aluminum antimonide (AlSb)
functional: r2SCAN+rVV10
computed minimum direct band gap: 2.055 eV
experiment: smallest direct gap = 2.3 eV (zincblende, 0 K, at zone centre)

2H-silicon carbide (P6_3mc), +2.4% [1-100] uniaxial strain
functional: GW (G₀W₀@PBE)
computed minimum direct band gap: 4.782 eV
experiment: unstrained SiC (cubic, F-43m): smallest direct gap = 6.0 eV (300 K)

PbSnO3 (P4mm)
functional: HSE03
computed minimum direct band gap: 3.560 eV
experiment: PbSnO3 (Fd-3m): band gap = 2.8 eV (powder, UV-vis diffuse reflectance)

MgSiN2 (R3m), -1.5% biaxial strain in the (0001) plane
functional: LDA
computed minimum direct band gap: 1.968 eV
experiment: MgSiN2 (Pna21): smallest direct gap = 6.35 eV (film, optical transmittance)

SnSi11 (R3), (0001) biaxial strain, ε = +3%
functional: GFN1-xTB (tight binding)
computed minimum direct band gap: 0.512 eV

Hg3Cd3SeTe5 (P3m1), on the lattice of Hg3Zn3SeTe5
functional: HSE06
computed minimum direct band gap: 0.714 eV

ZrSiC2 (P3m1)
functional: GW (G₀W₀@PBE)
computed minimum direct band gap: 1.623 eV

SnSiO4 (P2)
functional: LDA
computed minimum direct band gap: 2.562 eV

In3GaO6 (R3), +1.2% [0001] uniaxial strain
functional: PBE
computed minimum direct band gap: 1.266 eV

BaPbSn2O6 (Amm2), +1% biaxial strain in the (001) plane
functional: GW (G₀W₀@PBE)
computed minimum direct band gap: 2.877 eV

Sr2PbSnO6 (I4/m)
functional: PBE0
computed minimum direct band gap: 2.732 eV

ScSbSeTe2, nanosheet
functional: WC
computed minimum direct band gap: 0.861 eV

alpha-magnesium sulfate, -2.25% [010] uniaxial strain, lateral dimensions fixed
functional: PBE0@PBE
computed minimum direct band gap: 8.912 eV

Li2HOCl (Pnma), +1.2% biaxial strain in the (001) plane
functional: HSE06@PBE
computed minimum direct band gap: 6.937 eV

SnTiO3 (Pm-3m), lattice fixed to that of SnZrO3
functional: PBE+U
computed minimum direct band gap: 1.684 eV

Cd3S2Se (P3m1)
functional: GW (G₀W₀@PBE)
computed minimum direct band gap: 1.281 eV

BaSb2O6 (P-31m), +0.8% biaxial strain in the (0001) plane
functional: PBE
computed minimum direct band gap: 3.018 eV

GeBi2Te4, nanosheet
functional: PBE
computed minimum direct band gap: 1.148 eV

TiSnPt2S8 (C2/m)
functional: mBJ
computed minimum direct band gap: 1.288 eV

Mg2SnGeO6 (R3)
functional: revPBE+D3(BJ)
computed minimum direct band gap: 3.127 eV

zinc blende SiGe
functional: LAK
computed minimum direct band gap: 2.298 eV

PtSSe, nanosheet
functional: r2SCAN
computed minimum direct band gap: 1.862 eV

In3Ga2AlP6 (P3m1), (0001) biaxial strain, ε = +2.4%
functional: HSE06@PBE
computed minimum direct band gap: 1.333 eV

ScInN2 (P2/m)
functional: HSE06
computed minimum direct band gap: 2.526 eV

InGaAl2O6 (R3), -2% [0001] uniaxial strain
functional: r2SCAN
computed minimum direct band gap: 4.209 eV

AlBNP (P-6m2), -3% [11-20] uniaxial strain
functional: TASK
computed minimum direct band gap: 0.805 eV

WMo3O12 (Pm), +0.75% [100] uniaxial strain
functional: HSE06@PBE
computed minimum direct band gap: 4.095 eV

KLaSn2O6 (Amm2), (010) biaxial strain, ε = +1%
functional: HSE06@PBE
computed minimum direct band gap: 3.023 eV

HfGe2SiO8 (Pmmm)
functional: r2SCAN
computed minimum direct band gap: 2.214 eV

Sc5YN6 (C2/m)
functional: HSE06
computed minimum direct band gap: 1.296 eV

polar orthorhombic zirconia, +1.5% [010] uniaxial strain
functional: HSE06@PBE
computed minimum direct band gap: 6.036 eV
experiment: unstrained ZrO2 (monoclinic, P21/c): smallest direct gap = 5.3 eV (electron energy loss spectroscopy)

magnesium fluoride (MgF2) (P6_222)
functional: PBE0@PBE
computed minimum direct band gap: 9.413 eV
experiment: MgF2 (P42/mnm): band gap = 12.4 eV (reflectance)